| Crystal | Symmetry | Case | Functional | Remark | Result | expt. |
|---|---|---|---|---|---|---|
| In2 S1 Se1 | R3m, #160 | uniaxial strain ∥ [0001]: -1.5% | PET-OMat-S+D3(BJ) (machine-learned potential) | - | lowest optical phonon at the zone centre (negative if imaginary) 53.50 cm⁻¹ | - |
| Cr2 Ge2 O5 | P$\bar{3}$m1, #164 | - | PBE+U | - | net moment 0.56 μB/atom | - |
| Fe4 Mg1 Ni1 O8 | R3m, #160 | biaxially strained by -2.4% in the (0001) plane, cell otherwise fixed | LDA+U | not the ground state | net moment 1.57 μB/atom | Fe4 Mg1 Ni1 O8 (alloy, Fd-3m): saturation moment per atom 0.2132 μB (nanostructure, 5 K, SQUID saturation magnetization) |
| WMo3S8 | P-6m2 | - | DFT-LDA | doubtful: it includes the strain energy of another functional's geometry | energy of formation -1.08 eV/atom | - |
| Mo1 Nb1 Se2 Te2 | Pm, #6 | - | PBE+D3(BJ) | - | volume 22.9 Å³/atom | - |
| Hf2 Mo1 N3 | Immm, #71 | - | DFT-LDA | - | volume 10.7 Å³/atom | - |
| Al3 O6 Ti1 | R3, #146 | - | SevenNet-l3i5 (machine-learned potential) | - | elastic constant C44 101.5 GPa; Poisson's ratio (Hill average) 0.293; longitudinal speed of sound in a polycrystal 9.544 km/s; transverse speed of sound in a polycrystal 5.165 km/s; elastic Debye temperature 816.6 K | - |
| Co2 Ni9 Pt1 | P4/mmm, #123 | - | DFT (PBE) | - | density 10.26 g/cm³; mean distance to the nearest neighbour 2.480 Å; lattice constant a 3.573 Å; lattice constant c 10.66 Å; mean distance from the Co site to its 12 nearest neighbours 2.496 Å | - |
| As3 Ga4 Sb1 | P3m1, #156 | - | r2SCAN meta-GGA | - | volume 24.3 Å³/atom | - |
| Ag1 Cu1 Sn2 | P3m1, #156 | - | PBE+D3 | - | calculated band gap 0.00 eV | - |
| C2 Hf1 Si1 | Cm, #8 | sheared by +1.2% between the [001] and [010] axes | DFT (PBE) | - | hole mass (harmonic mean over directions) 1.088 m_e | - |
| Sn2Ge2P2IBr | - | sheet, +0.75% biaxial strain in its plane | DFT (PBE) | doubtful | hole mass (harmonic mean over directions) 0.493 m_e | - |
| As3 S1 Se2 | P$\bar{3}$m1, #164 | under 15 GPa | DFT (PBEsol) | - | lattice constant a 3.948 Å; lattice constant c 7.541 Å; density 6.767 g/cm³; mean distance to the nearest neighbour 2.589 Å; shortest distance from S to its first shell of neighbours 2.549 Å; longest distance from S to its first shell of neighbours 2.549 Å | - |
| Co4 Fe2 Ge1 In1 | R$\bar{3}$m, #166 | - | SevenNet-0 (machine-learned potential) | - | bulk modulus 208 GPa | - |
| Co4 Mg1 O5 | I$\bar{4}$, #82 | - | DFT (PBEsol) | - | largest spin moment on one atom 2.513 μB | - |
| Ge1 Si1 | Pmma, #51 | (010) in-plane biaxial strain of -3% | GFN1-xTB (tight binding) | - | volume 22.3 Å³/atom | - |
| AlMoCo6 | P-6m2 | +1.6% biaxial strain in the (11-20) plane | revPBE | - | calculated band gap 0.00 eV | - |
| Mg2 S1 Te1 | P3m1, #156 | - | PET-OMat-S (machine-learned potential) | - | volume 28.4 Å³/atom | - |
| Mg4 N4 Ti1 | P$\bar{4}$3m, #215 | - | HSEsol | - | calculated band gap 3.57 eV | - |
| Ge1 Si14 Sn1 | P$\bar{4}$2m, #111 | uniaxial strain ∥ [001]: +4.5% | DFT (PBE) | - | calculated band gap 0.18 eV | - |
| Hg1 S2 Zn1 | R3m, #160 | - | MACE-MPA-0 (machine-learned potential) | - | shear modulus (Hill average) 21.59 GPa; Young's modulus (Hill average) 57.52 GPa; elastic constant C11 87.96 GPa; elastic constant C12 39.75 GPa; elastic constant C13 37.18 GPa; elastic constant C33 112.4 GPa | - |
| ScAlO$_{3}$ (scandium aluminate) | I4/mcm, #140 | - | revPBE | doubtful | hole mass (harmonic mean over directions) 1.125 m_e | - |
| Bi1 Cu1 F4 | R$\bar{3}$m, #166 | under 5 GPa | HSE03 | - | calculated smallest direct gap 2.413 eV | - |
| Ge1 Pt4 Si3 | R3m, #160 | - | DFT (PBEsol) | - | density of states within about 0.2 eV of the Fermi level 0.225 states/eV per atom | - |